How well do first-principles methods describe VSb2 (I4/mcm)?

Volume. Calculations give 20.39 Å³/atom with PET-OMat-S (machine-learned potential), 19.61 Å³/atom with r2SCAN+D3(BJ), 19.54 Å³/atom with DFT-HSE06, 19.79 Å³/atom with MS-B86bl, 19.34 Å³/atom with HISS, 19.5 Å³/atom with DFT-PBEsol, 20.36 Å³/atom with DFT-PBE, 19.37 Å³/atom with SG4, 21.39 Å³/atom with DFT-r2SCAN, 19.03 Å³/atom with HSEsol, 21.03 Å³/atom with r2SCAN+D4, 19.16 Å³/atom with DFT (LDA), 20.29 Å³/atom with MACE-MPA-0 (machine-learned potential) and 19.81 Å³/atom with r2SCAN+rVV10. Experiment gives 20.18 Å³/atom (293 K, diffraction).

Lattice constant a. Calculations give 6.567 Å with DFT-r2SCAN and 6.515 Å with DFT-PBEsol. Experiment gives 6.55 Å (CuAl2 type).

Lattice constant c. Calculations give 5.51 Å with DFT-PBEsol and 5.577 Å with DFT-r2SCAN. In the lab it is 5.635 Å (CuAl2 type) and 5.62 Å (CuAl2 type (C16)).